| compound | space group | case | method | remark | result | lab value |
|---|---|---|---|---|---|---|
| L10 iron platinum | No. 123 | - | SevenNet-l3i5 (machine-learned potential) | - | atomic volume 14.1 Å^3/atom | volume = 13.80 Å³/atom (diffraction) |
| InBiGaAlSb4 | Aem2 | - | r2SCAN+rVV10 | doubtful: it includes the strain energy of another functional's geometry | energy relative to the I-4 ordering -0.556 meV per atom | - |
| rhombohedral PbLa2ZrO6 | No. 155 | - | MACE-MPA-0 (machine-learned potential) | - | atomic volume 17.3 Å^3/atom | - |
| hexagonal NbWTe4 | No. 187 | biaxial ε∥ = -3%, (0001) plane | rev-vdW-DF2 | - | calculated Eg 0.00 eV | - |
| CoMn | Pm-3m | - | TPSS | - | density of states within about 0.2 eV of the Fermi energy 0.826 states/eV per atom; ⟨vF⟩ 3.198 10⁵ m/s; spin polarization around the Fermi energy 81.49 %; highest spin magnetic moment among all atomic sites 2.804 μ_B | - |
| orthorhombic Al4P2AsSb | No. 25 | P = 1.5 GPa | GLLB-SC | - | directional harmonic mean hole mass ⟨1/mh*⟩⁻¹ 0.388 m_0 | - |
| hexagonal AlBN2 | No. 187 | - | PBE+D3 | - | atomic volume 12.5 Å^3/atom | - |
| LiNbO3-type TiFeO3 | - | [0001] axis strained uniaxially by +0.8% | PBE | - | avg. transverse strain εT -0.269 % | - |